{"compound": "Fe6CuNi", "space_group": "P4/mmm", "method": "EAM (force field)", "C44 [GPa]": 106.4}
{"compound": "Cr3PO7", "space_group": "R3m", "method": "PET-OMat-S (machine-learned potential)", "C44 [GPa]": 48.23}
{"compound": "Cs2PbSnF6", "space_group": "P4/mmm", "method": "SevenNet-0 (machine-learned potential)", "C44 [GPa]": 11.22, "isotropic Poisson ratio (VRH)": 0.329, "longitudinal sound speed in the polycrystalline material [km s⁻¹]": 3.500, "transverse wave speed cT in a polycrystalline solid [km s⁻¹]": 1.766, "Debye characteristic temperature from elastic data [K]": 207.7}
{"compound": "BaCaSn2O6", "space_group": "P4/mmm", "method": "MACE-MPA-0 (machine-learned potential)", "C44 [GPa]": 69.53}
{"compound": "ZrTaC", "space_group": "R3m", "method": "SevenNet-0 (machine-learned potential)", "C44 [GPa]": 32.30, "isotropic Poisson ratio (VRH)": 0.376, "longitudinal sound speed in the polycrystalline material [km s⁻¹]": 5.082, "transverse wave speed cT in a polycrystalline solid [km s⁻¹]": 2.264, "Debye characteristic temperature from elastic data [K]": 305.5}
{"compound": "PtAu", "space_group": "R-3m", "method": "PET-MAD-S 1.6 (machine-learned potential)", "C44 [GPa]": 19.78, "isotropic Poisson ratio (VRH)": 0.409, "longitudinal sound speed in the polycrystalline material [km s⁻¹]": 3.394, "transverse wave speed cT in a polycrystalline solid [km s⁻¹]": 1.329, "Debye characteristic temperature from elastic data [K]": 176.8}
{"compound": "EuSnO2S", "space_group": "P4/mmm", "method": "MACE-MPA-0 (machine-learned potential)", "C44 [GPa]": 30.85, "isotropic Poisson ratio (VRH)": 0.261, "longitudinal sound speed in the polycrystalline material [km s⁻¹]": 4.994, "transverse wave speed cT in a polycrystalline solid [km s⁻¹]": 2.839, "Debye characteristic temperature from elastic data [K]": 363.9}
{"compound": "In4TeSe2S", "space_group": "R3m", "method": "PET-MAD-S 1.6+D3(BJ) (machine-learned potential)", "C44 [GPa]": 10.08, "isotropic Poisson ratio (VRH)": 0.275}
{"compound": "face-centered cubic Ru", "experimental value": "Ru (hcp, P63/mmc): Poisson's ratio 0.25, longitudinal speed of sound 6530 m/s, or 6.53 km/s (293 K), transverse speed of sound 3740 m/s, or 3.74 km/s; Ru (hexagonal, P63/mmc): Debye temperature 600 K", "method": "SCAN", "C44 [GPa]": 275.4, "isotropic Poisson ratio (VRH)": 0.245, "longitudinal sound speed in the polycrystalline material [km s⁻¹]": 6.941, "transverse wave speed cT in a polycrystalline solid [km s⁻¹]": 4.035, "Debye characteristic temperature from elastic data [K]": 564.6}
{"compound": "ThC", "space_group": "Fm-3m", "system": "on the lattice of ThN", "experimental value": "unstrained ThC (Fm-3m): Debye temperature 262 K (calorimetric, heat capacity)", "method": "rVV10", "C44 [GPa]": 73.75, "isotropic Poisson ratio (VRH)": 0.304, "longitudinal sound speed in the polycrystalline material [km s⁻¹]": 5.022, "transverse wave speed cT in a polycrystalline solid [km s⁻¹]": 2.664, "Debye characteristic temperature from elastic data [K]": 339.8}
{"compound": "Sn3SiC4", "space_group": "P-43m", "method": "PBE", "C44 [GPa]": 129.6, "isotropic Poisson ratio (VRH)": 0.217, "hardness (Vickers, empirical estimate) [GPa]": 15.04, "longitudinal sound speed in the polycrystalline material [km s⁻¹]": 6.724, "transverse wave speed cT in a polycrystalline solid [km s⁻¹]": 4.042, "Debye characteristic temperature from elastic data [K]": 543.1}
{"compound": "LiPtIn2", "space_group": "Fm-3m", "method": "PBE", "C44 [GPa]": 52.26, "isotropic Poisson ratio (VRH)": 0.341, "longitudinal sound speed in the polycrystalline material [km s⁻¹]": 3.536, "transverse wave speed cT in a polycrystalline solid [km s⁻¹]": 1.737, "Debye characteristic temperature from elastic data [K]": 221.4}
{"compound": "PtNiCu2", "space_group": "R3m", "method": "EAM (force field)", "C44 [GPa]": 43.48, "isotropic Poisson ratio (VRH)": 0.349, "longitudinal sound speed in the polycrystalline material [km s⁻¹]": 3.981, "transverse wave speed cT in a polycrystalline solid [km s⁻¹]": 1.918, "Debye characteristic temperature from elastic data [K]": 279.0}
{"compound": "InAlS3", "space_group": "R32", "method": "SevenNet-l3i5 (machine-learned potential)", "C44 [GPa]": 22.13, "isotropic Poisson ratio (VRH)": 0.347, "longitudinal sound speed in the polycrystalline material [km s⁻¹]": 5.574, "transverse wave speed cT in a polycrystalline solid [km s⁻¹]": 2.696, "Debye characteristic temperature from elastic data [K]": 331.3}
{"compound": "GeSn2N4", "space_group": "I-42d", "method": "PET-MAD-S 1.6 (machine-learned potential)", "C44 [GPa]": 100.4, "isotropic Poisson ratio (VRH)": 0.263, "hardness (Vickers, empirical estimate) [GPa]": 9.443}
{"compound": "In2PAs", "space_group": "R-3m", "method": "PET-OMat-S (machine-learned potential)", "C44 [GPa]": 37.73, "isotropic Poisson ratio (VRH)": 0.298, "longitudinal sound speed in the polycrystalline material [km s⁻¹]": 3.950, "transverse wave speed cT in a polycrystalline solid [km s⁻¹]": 2.118, "Debye characteristic temperature from elastic data [K]": 249.6}
{"compound": "InGa4AlAs6", "space_group": "P3m1", "method": "PET-OMat-S (machine-learned potential)", "C44 [GPa]": 28.93}
{"compound": "CoCuAl2", "space_group": "R3m", "method": "PET-OMat-S (machine-learned potential)", "C44 [GPa]": 57.20, "isotropic Poisson ratio (VRH)": 0.312, "longitudinal sound speed in the polycrystalline material [km s⁻¹]": 5.744, "transverse wave speed cT in a polycrystalline solid [km s⁻¹]": 3.002, "Debye characteristic temperature from elastic data [K]": 421.5}
{"compound": "Cd5S4Te", "space_group": "I4/m", "method": "SevenNet-l3i5 (machine-learned potential)", "C44 [GPa]": 25.41, "isotropic Poisson ratio (VRH)": 0.313, "longitudinal sound speed in the polycrystalline material [km s⁻¹]": 4.006, "transverse wave speed cT in a polycrystalline solid [km s⁻¹]": 2.090, "Debye characteristic temperature from elastic data [K]": 246.3}
{"compound": "NaCl-type InAs", "experimental value": "InAs (F-43m): Poisson's ratio 0.3, longitudinal speed of sound 4.35 km/s, transverse speed of sound 2.35 km/s; InAs (zincblende, F-43m): Debye temperature 251 K (calorimetric, low-temperature limit)", "method": "PBE", "C44 [GPa]": 15.39, "isotropic Poisson ratio (VRH)": 0.316, "longitudinal sound speed in the polycrystalline material [km s⁻¹]": 3.807, "transverse wave speed cT in a polycrystalline solid [km s⁻¹]": 1.973, "Debye characteristic temperature from elastic data [K]": 228.7}
{"compound": "Ge2SSe", "space_group": "P4/mmm", "method": "PET-OMAD-S (machine-learned potential)", "C44 [GPa]": 18.66, "isotropic Poisson ratio (VRH)": 0.272, "longitudinal sound speed in the polycrystalline material [km s⁻¹]": 4.613, "transverse wave speed cT in a polycrystalline solid [km s⁻¹]": 2.580, "Debye characteristic temperature from elastic data [K]": 313.6}
{"compound": "WTaGe2Si2", "space_group": "P4mm", "method": "MACE-MPA-0 (machine-learned potential)", "C44 [GPa]": 120.3, "isotropic Poisson ratio (VRH)": 0.217, "longitudinal sound speed in the polycrystalline material [km s⁻¹]": 5.665, "transverse wave speed cT in a polycrystalline solid [km s⁻¹]": 3.406, "Debye characteristic temperature from elastic data [K]": 456.3}
{"compound": "AuAlSe2", "space_group": "R3m", "method": "PET-OMat-S (machine-learned potential)", "C44 [GPa]": 3.45, "isotropic Poisson ratio (VRH)": 0.359}
{"compound": "Sc2BiAlO6", "space_group": "R3", "method": "MACE-MPA-0 (machine-learned potential)", "C44 [GPa]": 66.75, "isotropic Poisson ratio (VRH)": 0.288, "longitudinal sound speed in the polycrystalline material [km s⁻¹]": 6.341, "transverse wave speed cT in a polycrystalline solid [km s⁻¹]": 3.460, "Debye characteristic temperature from elastic data [K]": 502.0}
{"compound": "RhCuAl2", "space_group": "P4/mmm", "method": "PET-OMat-S (machine-learned potential)", "C44 [GPa]": 97.99, "isotropic Poisson ratio (VRH)": 0.336, "longitudinal sound speed in the polycrystalline material [km s⁻¹]": 5.672, "transverse wave speed cT in a polycrystalline solid [km s⁻¹]": 2.820, "Debye characteristic temperature from elastic data [K]": 396.3}
{"compound": "Fe", "space_group": "Fm-3m", "experimental value": "Fe (Im-3m): longitudinal speed of sound 5.81 km/s (polycrystal, 300 K), transverse speed of sound 3.178 km/s (298 K, quasi-isotropic); Fe (phase not stated): Debye temperature 467 K (calorimetric, approximate high-temperature limit); Fe (α): Poisson's ratio 0.29 (298 K, isotropic solid)", "method": "LDA", "C44 [GPa]": 276.2, "isotropic Poisson ratio (VRH)": 0.258, "longitudinal sound speed in the polycrystalline material [km s⁻¹]": 7.944, "transverse wave speed cT in a polycrystalline solid [km s⁻¹]": 4.537, "Debye characteristic temperature from elastic data [K]": 705.5}
{"compound": "ZrTi4N5", "space_group": "R-3m", "method": "PET-OMat-S (machine-learned potential)", "C44 [GPa]": 167.7}
{"compound": "La2Au4AgPb", "space_group": "R-3m", "method": "MACE-MPA-0 (machine-learned potential)", "C44 [GPa]": 8.44}
{"compound": "CuAsTe2", "space_group": "P-4m2", "method": "PET-OMat-S (machine-learned potential)", "C44 [GPa]": 2.04, "isotropic Poisson ratio (VRH)": 0.417}
{"compound": "RbCuTaN2", "space_group": "P-4m2", "method": "MACE-MPA-0 (machine-learned potential)", "C44 [GPa]": 6.33}
{"compound": "SnSi3", "space_group": "P3m1", "method": "PET-MAD-S 1.6 (machine-learned potential)", "C44 [GPa]": 33.76, "isotropic Poisson ratio (VRH)": 0.260, "hardness (Vickers, empirical estimate) [GPa]": 6.165, "longitudinal sound speed in the polycrystalline material [km s⁻¹]": 5.935, "transverse wave speed cT in a polycrystalline solid [km s⁻¹]": 3.379, "Debye characteristic temperature from elastic data [K]": 390.1}
{"compound": "NbN", "space_group": "Fm-3m", "experimental value": "C44 117 GPa (295 K, neutron scattering), Poisson's ratio 0.26 (sound velocity), Debye temperature 363 K (calorimetric, heat capacity); NbN (hexagonal epsilon-NbN, P63/mmc): longitudinal speed of sound 8.77 km/s (ceramic, 300 K, ultrasonic interferometry), transverse speed of sound 4.91 km/s (ceramic, 300 K, ultrasonic interferometry)", "method": "optB88-vdW", "C44 [GPa]": 74.84, "isotropic Poisson ratio (VRH)": 0.318, "longitudinal sound speed in the polycrystalline material [km s⁻¹]": 7.666, "transverse wave speed cT in a polycrystalline solid [km s⁻¹]": 3.959, "Debye characteristic temperature from elastic data [K]": 594.0}